{"compound": "NbAg₄ intermetallic", "space_group": "I4/m, tetragonal", "system": "-1% biaxial strain in the (001) plane", "method": "PBEsol", "remark": "without LO-TO splitting", "ω_max(Γ) [cm⁻¹]": 190}
{"compound": "SrCa₂Ga₄ intermetallic", "space_group": "Immm, orthorhombic", "method": "PBEsol", "volume per atom [A^3/atom]": 25.4}
{"compound": "LiNbO3-type ZnTiO₃", "system": "+1.5% biaxial strain in the (0001) plane", "lab value": "unstrained ZnTiO3 (R-3): band gap 3.06 eV", "method": "DD-r2SCANH", "calculated band gap Eg [eV]": 4.96}
{"compound": "barium indium oxide Ba₃In₂O₆", "space_group": "I4/mmm, tetragonal", "system": "+2% uniaxial strain along [110]", "lab value": "unstrained Ba3In2O6 (I4/mmm): volume 17.29 Å³/atom (diffraction)", "method": "PBEsol", "volume per atom [A^3/atom]": 17.2}
{"compound": "InGaSb2", "space_group": "P3m1", "method": "PBEsol", "elastic stiffness constant C44 [GPa]": 19.85, "ν_VRH": 0.278, "Vickers hardness (empirical model) [GPa]": 3.615, "polycrystalline longitudinal elastic wave velocity vl [km s⁻¹]": 3.717, "polycrystalline shear wave velocity [km s⁻¹]": 2.061, "Debye characteristic temperature from elastic data [K]": 216.4}
{"compound": "barium niobium tin oxide Ba₂NbSnO₆", "space_group": "Fm-3m, cubic", "method": "HSE06", "lowest zone-center optical phonon frequency (negative if imaginary) [cm⁻¹]": -94.64}
{"compound": "cadmium mercury zinc selenide CdHgZn₆Se₈", "space_group": "P3m1, trigonal", "method": "PBEsol", "volume per atom [A^3/atom]": 23.8}
{"compound": "Mg₂HfGe₃O₁₀", "space_group": "Cm, monoclinic", "method": "r²SCAN", "low-frequency dielectric constant": 11.9}
{"compound": "InGaAl2N4", "space_group": "R3m", "method": "PBEsol", "volume per atom [A^3/atom]": 11.9}
{"compound": "Zr3SeS5", "space_group": "R3", "method": "rVV10", "ΔHf [eV/atom]": -1.64}
{"compound": "NaInGeO4", "space_group": "I-4", "method": "SevenNet-l3i5+D3(BJ) (machine-learned potential)", "volume per atom [A^3/atom]": 16.3}
{"compound": "copper zinc tin sulfide Cu₂ZnSnS₄", "space_group": "P-42m, tetragonal", "method": "AM05", "density of states within about 0.2 eV of the Fermi energy [states/eV per atom]": 0.079, "total energy with respect to the I-4 structure [meV per atom]": 5.47}
{"compound": "Ir₄Bi₄SeS₃", "space_group": "R3, rhombohedral", "method": "PBEsol", "remark": "doubtful", "⟨ε∞⟩": 23.61, "orientationally averaged refractive index in the long-wavelength limit": 4.859}
{"compound": "ThO2", "space_group": "Fm-3m", "system": "-1.5% uniaxial strain along [111]", "lab value": "unstrained ThO2 (Fm-3m): band gap 5.75 eV", "method": "RS-DDH", "calculated direct gap Eg,dir [eV]": 6.671}
{"compound": "lead tin oxide PbSnO₃", "space_group": "R3m, rhombohedral", "method": "LDA", "⟨ε∞⟩": 5.800, "orientationally averaged refractive index in the long-wavelength limit": 2.408, "Δn (ne − no)": -0.035}
{"compound": "rubidium lithium mercury fluoride RbLiHgF₆", "space_group": "P312, trigonal", "method": "PBEsol", "remark": "without LO-TO splitting", "ω_max(Γ) [cm⁻¹]": 452}
{"compound": "EuAgSeF", "space_group": "P4/nmm, tetragonal", "system": "+1% uniaxial strain along [110]", "method": "PET-OMat-S (machine-learned potential)", "lowest zone-center optical phonon frequency (negative if imaginary) [cm⁻¹]": 36.02}
{"compound": "rubidium ruthenium oxide Rb₄RuO₄", "space_group": "C2/m, monoclinic", "method": "PBEsol", "remark": "doubtful: the gap is so narrow that the bands may be inverted", "harmonic average of the effective mass of holes over crystal directions [m_0]": 4.976}
{"compound": "Ga5PAs3Sb", "space_group": "R3m", "method": "PET-OMAD-S (machine-learned potential)", "ΔHf [eV/atom]": -0.26}
{"compound": "CaScAu₂Ga₂ intermetallic", "space_group": "P-3m1, trigonal", "method": "PET-OMAD-S (machine-learned potential)", "ΔHf [eV/atom]": -0.76}
{"compound": "TiCu₂ intermetallic", "space_group": "P4/nmm, tetragonal", "method": "r²SCAN", "c-axis resistivity–mean free path product [10⁻¹⁶ Ω m²]": 14.99}
{"compound": "MgB2C2", "space_group": "I4/mcm", "method": "RPA@r2SCAN", "ΔHf [eV/atom]": -0.09}
{"compound": "LiSnAs", "space_group": "R-3m", "method": "r²SCAN", "ΔHf [eV/atom]": -0.43}
{"compound": "CdHgSTe", "space_group": "Cm, monoclinic", "system": "+2.4% shear strain between [010] and [001]", "method": "Stillinger-Weber (force field)", "elastic strain energy [meV per atom]": 1.233, "shear stress component [GPa]": 0.565}